DFT results

We ran DFT (LDA) on Heusler Ni2MnSn [Fm-3m] and found that its compression modulus is 184 GPa.
As measured, ZrO2 (P42/nmc) has a band gap of 5.8 eV (tetragonal). We ran GW (G₀W₀@LDA) on tetragonal zirconia and found that its calculated band gap is 5.76 eV.
We ran MACE-MPA-0 (machine-learned potential) on Cs2AgCuO2 [C2/m] and found that its ΔH_f is -0.96 eV per atom.
We ran AM05 on NiCu2 [Fm-3m] and found that its cell volume per atom is 13.0 Å^3/atom.
We ran DFT-PBEsol on Cs2AgYCl6 [Fm-3m] and found that its electron band mass is 0.37 m0.
When SmY [P4/mmm] is calculated with DFT-PBEsol, the D(E) averaged from about 0.2 eV below to about 0.2 eV above E_F is 4.094 states/eV per atom, the mean Fermi speed is 1.040 10⁵ m/s, the spin polarisation of the electronic states near the Fermi level is 69.28 % and the largest local magnetic moment (spin contribution) is 5.597 μ_B.
Measurements on unstrained Si (Fd-3m) find a highest zone-centre phonon of 521 cm⁻¹ (at room temperature, by Raman spectroscopy). When R8 silicon ((0001) biaxial strain, ε_∥ = +2%, ε_⊥ = 0) is calculated with PET-MAD-S 1.6 (machine-learned potential) (remark: without LO-TO splitting), the highest-frequency Γ mode without LO–TO splitting is 447 1/cm.
We ran PET-MAD-S 1.6 (machine-learned potential) on Cu2CdSiSe4 [I-4] and found that its ΔH_f is -0.46 eV per atom.
When PdNi3 [Cmmm] (uniaxial strain ε = -0.5% along [001]) is calculated with PW91, the D(E) averaged from about 0.2 eV below to about 0.2 eV above E_F is 1.651 states/eV per atom, the spin polarisation of the electronic states near the Fermi level is -79.67 % and the largest local magnetic moment (spin contribution) is 0.771 μ_B.
When Cu2SbCl [P3m1] is calculated with DFT (LDA), the cell volume per atom is 20.9 Å^3/atom.
We ran HSE06@PBE on tin(IV) bromide (SnBr4) [P-43m] and found that its calculated min. direct gap is 3.070 eV.
We ran PET-OMat-S (machine-learned potential) on Ge8Si7C [Cm] (uniaxial strain ε = -1.6% along [001]) and found that its cell volume per atom is 20.2 Å^3/atom.
When ordered Sn0.2Si0.8C [R3m] ((10-10) plane strained biaxially by +0.75%) is calculated with DFT-PBEsol, the electron band mass is 0.37 m0.
As measured, SiO2 (P42/mnm) has a volume of 7.77 Å³/atom (diffraction). We ran optB88-vdW on stishovite (silica) [P4_2/mnm] and found that its cell volume per atom is 7.9 Å^3/atom.
We ran DFT (LDA) on SiSeBr2 [C2/m] (remark: doubtful: it includes the strain energy of another functional's geometry) and found that its ΔH_f is -0.28 eV per atom.
When Nb3NiZn [I4mm] is calculated with PET-OMAD-S (machine-learned potential), the cell volume per atom is 15.4 Å^3/atom.
When ZrCo6Ge3Si3 [P-6m2] is calculated with SevenNet-0 (machine-learned potential), the cell volume per atom is 12.8 Å^3/atom.
We ran DFT-PBE on MnFe2Co2Ni7 [Pmmm] ((001) plane strained biaxially by -1%) and found that its D(E) averaged from about 0.4 eV below to about 0.4 eV above E_F is 0.881 states/eV per atom, its spin polarisation of the electronic states near the Fermi level is -36.20 %, its largest local magnetic moment (spin contribution) is 3.175 μ_B, its strain energy E_s is 1.657 meV per atom and its direction-averaged in-plane stress σ_ip (positive for tension) is -2.385 GPa.
When Ti2NbVS8 [Pmmm] ([010]–[100] shear strain: +1.5%) is calculated with SCAN, the D(E) averaged from about 0.4 eV below to about 0.4 eV above E_F is 0.370 states/eV per atom, the spin polarisation of the electronic states near the Fermi level is 51.13 % and the largest local magnetic moment (spin contribution) is 1.428 μ_B.
When SrSc2HfO6 [Imm2] (-1.5% biaxial strain in the (001) plane) is calculated with DFT-PBEsol, the electron band mass is 1.27 m0.
We ran DFT-PBE on ordered Hf0.5Zr0.5SiO4 [C2/m] and found that its calculated min. direct gap is 2.760 eV.
We ran DFT-HSE06 on a sheet of HfSnSe4 (remark: doubtful: the step to a band edge, which was taken from another method's bands, may not hold here) and found that its calculated min. direct gap is 0.995 eV.
When Ba3ZnP2Se [P4/mmm] is calculated with MACE-MPA-0 (machine-learned potential), the modulus of rigidity (Hill average) is 18.58 GPa, the VRH-averaged elastic modulus E is 48.07 GPa, the C11 is 64.90 GPa, the C12 is 33.68 GPa, the C13 is 17.31 GPa and the C33 is 82.26 GPa.
We ran DFT-PBE on HfWAlC [P-6m2] (pressurized to 2 GPa) and found that its D(E) averaged from about 0.2 eV below to about 0.2 eV above E_F is 0.529 states/eV per atom.